Ti4VO8 (titanium vanadium oxide) in #12, Mn_Ti (site 3 of 3), 1 out of 8 | r²SCAN (remark: doubtful: the run may have ended in a false, metastable or unconverged electronic or spin state) | a-axis length 9.936 Å | b lattice parameter 5.847 Å | unit cell dimension c 5.744 Å | mean dopant–neighbour distance over the 6 closest atoms 1.944 Å | change in cell volume per atom -1.216 %
Ti2Ga intermetallic in #63, Hf_Ti (next to 6 Ga and 6 Ti), doped with 12.5% hafnium | r²SCAN | a-axis length 3.081 Å | b lattice parameter 14.06 Å | unit cell dimension c 4.576 Å | mean dopant–neighbour distance over the 12 closest atoms 2.918 Å | change in cell volume per atom 2.684 %
YbMn2Ge2 (ytterbium manganese germanide) in #139 | PBEsol | a-axis length 3.875 Å | unit cell dimension c 10.72 Å | calculated density 8.836 g/cm^3 | mean nearest-neighbour distance 2.516 Å | shortest interatomic contact 2.389 Å [experiment: a = 4.043, c = 10.941 Å (diffraction)]
InAl3B2P6 in #1 | r²SCAN | a-axis length 3.657 Å | b lattice parameter 6.182 Å | unit cell dimension c 9.783 Å
PtPd12Sn3 intermetallic in #123, Cu_Pd (site 2 of 5), 1 out of 24 | r²SCAN | a-axis length 4.016 Å | unit cell dimension c 15.54 Å | mean dopant–neighbour distance over the 12 closest atoms 2.787 Å | change in cell volume per atom -0.509 %
PbS (lead sulfide) in #194, In_Pb, 1 out of 18 | r²SCAN | a-axis length 4.104 Å | unit cell dimension c 7.357 Å | mean dopant–neighbour distance over the 6 closest atoms 2.708 Å | change in cell volume per atom -0.599 %
Sr2Ni3 intermetallic in #164 | r²SCAN | a-axis length 4.073 Å | unit cell dimension c 8.696 Å | calculated density 4.670 g/cm^3 | mean nearest-neighbour distance 2.520 Å | shortest interatomic contact 2.374 Å
Ru2Co3Al5 intermetallic in #123 | r²SCAN | a-axis length 2.896 Å | unit cell dimension c 14.47 Å
LaInAl intermetallic in #62, Tl_In, doped with 12.5% thallium | r²SCAN | a-axis length 7.640 Å | b lattice parameter 4.665 Å | unit cell dimension c 8.822 Å | mean dopant–neighbour distance over the 4 closest atoms 2.923 Å | change in cell volume per atom 0.078 %
hexagonal ZnSe, Sc_Zn, 1 out of 24 | r²SCAN | a-axis length 4.022 Å | unit cell dimension c 6.595 Å | mean dopant–neighbour distance over the 4 closest atoms 2.613 Å | change in cell volume per atom 1.506 %
Ta2VN3 (tantalum vanadium nitride) in #187, F_N (next to 6 Ta), 1 out of 12 | r²SCAN | a-axis length 2.894 Å | unit cell dimension c 8.505 Å | mean dopant–neighbour distance over the 6 closest atoms 2.296 Å | change in cell volume per atom 1.444 %
MgYSc2Cu4 intermetallic in #166 | r²SCAN | a-axis length 4.554 Å | unit cell dimension c 23.54 Å
AlSiO3, (10-10) slab, around 8 Å in thickness, indices relative to the ordered structure's axes | PBEsol | a-axis length 4.727 Å | b lattice parameter 5.588 Å | mean nearest-neighbour distance 1.701 Å | geometric thickness (center to center of the outermost atoms) 6.881 Å
Au2Cu8Si in C2/m | r²SCAN | a-axis length 13.28 Å | b lattice parameter 3.751 Å | unit cell dimension c 5.853 Å | calculated density 11.05 g/cm^3 | mean nearest-neighbour distance 2.504 Å | β angle of the conventional unit cell 106.4 °
B2 PdCu in Pm-3m, Re substituting for Cu, 1 in 16 | r²SCAN | a-axis length 2.987 Å | mean dopant–neighbour distance over the 8 closest atoms 2.590 Å | change in cell volume per atom 0.734 %
ScZn2Ge (scandium zinc germanide) in #123 | r²SCAN | a-axis length 3.943 Å | unit cell dimension c 4.202 Å
In2SeS in #164 | r2SCAN+D3(BJ) | a-axis length 3.947 Å | unit cell dimension c 16.61 Å
CuGePS in #160, Sn_Ge, 1 out of 13 | r²SCAN | a-axis length 3.762 Å | unit cell dimension c 18.51 Å | mean dopant–neighbour distance over the 4 closest atoms 2.494 Å | change in cell volume per atom 1.034 %
Ti2Cr2AlC3 MAX phase | PBEsol | a-axis length 2.932 Å | unit cell dimension c 22.54 Å
Ga5AlAs4Sb2 in #25 | HSE06 | a-axis length 4.132 Å | b lattice parameter 4.133 Å | unit cell dimension c 17.49 Å
Ga5Al2N7 (gallium aluminum nitride) in #160, In_Ga (site 1 of 5), doped with 20% indium | HSE06 | a-axis length 3.198 Å | unit cell dimension c 55.19 Å | mean dopant–neighbour distance over the 4 closest atoms 2.088 Å | change in cell volume per atom 4.935 %
Sr4Zn3F14 (strontium zinc fluoride) in #189 | r²SCAN | a-axis length 6.763 Å | unit cell dimension c 7.115 Å
TeAsCl in #156 | r2SCAN+D3(BJ) | a-axis length 3.892 Å | unit cell dimension c 6.114 Å | calculated density 4.928 g/cm^3 | mean nearest-neighbour distance 2.764 Å | average spacing between adjacent layers 6.114 Å
ZrCu4Al intermetallic in #216 | r²SCAN | a-axis length 6.913 Å
CuSn2, (001) film, about 12 Å thick | PBEsol | a-axis length 4.008 Å | b lattice parameter 5.333 Å | mean nearest-neighbour distance 2.676 Å | geometric thickness (center to center of the outermost atoms) 10.09 Å
RuAl2 intermetallic in #139, Sb_Al, 1 out of 32 | r²SCAN | a-axis length 3.144 Å | unit cell dimension c 8.434 Å | mean dopant–neighbour distance over the 14 closest atoms 2.860 Å | change in cell volume per atom 1.255 %
Ta4WSe10 (tantalum tungsten selenide), Sb_Ta (site 4 of 4) in a sheet, 1 out of 8 | r²SCAN | a-axis length 3.487 Å | b lattice parameter 15.18 Å | geometric thickness (center to center of the outermost atoms) 3.410 Å | mean dopant–neighbour distance over the 6 closest atoms 2.765 Å | per-atom area change ΔA/A0 2.747 %
Nb4Mn5Al in P4/mmm | PBEsol | a-axis length 3.025 Å | unit cell dimension c 14.83 Å
V2Fe3Si in P63/mmc | r²SCAN | a-axis length 4.656 Å | unit cell dimension c 7.621 Å | calculated density 6.906 g/cm^3 | mean nearest-neighbour distance 2.432 Å | shortest interatomic contact 2.266 Å
α-Ge3N4, Li_Ge (site 1 of 2), 1 out of 12 | r²SCAN | a-axis length 8.247 Å | unit cell dimension c 5.967 Å | mean dopant–neighbour distance over the 4 closest atoms 1.932 Å | change in cell volume per atom 1.303 %
MgHgTe2 in I-42d, Ag substituting for Mg, 10% Ag | r²SCAN | a-axis length 6.501 Å | unit cell dimension c 13.05 Å | mean dopant–neighbour distance over the 4 closest atoms 2.769 Å | change in cell volume per atom -0.347 %
D019 Ti3In in #194 | r²SCAN | a-axis length 5.904 Å | unit cell dimension c 4.777 Å [experiment: a = 5.85 Å (Ni3Sn type)]